Simulation summary

With LDA, we obtain for tetragonal Cs₂ZnF₄ [I4/mmm] a calculated E_gap of 4.43 eV.
Calculations on hexagonal WC [P6̄m2] (+2.4% uniaxial strain along [0001]) with optPBE-vdW yield a V/N of 10.8 Å³ per atom. When unstrained WC (P-6m2) is measured, the volume is 10.38 Å³/atom (diffraction).
With WC, we obtain for tetragonal Y₂ZnAlC [P4/mmm] a D(E) averaged from about 0.2 eV below to about 0.2 eV above EF of 0.668 states/eV per atom.
Calculations on monoclinic In₃P₂As [Cm] with PBEsol yield a G_VRH of 30.26 GPa, an isotropic Young's modulus in the Voigt–Reuss–Hill (VRH) scheme of 78.23 GPa, a Voigt-Reuss-Hill Poisson ratio ν_VRH of 0.292, an empirically estimated Vickers hardness of 4.570 GPa, a polycrystalline longitudinal elastic wave velocity vl of 4.512 km/s and a polycrystalline shear wave velocity of 2.444 km/s.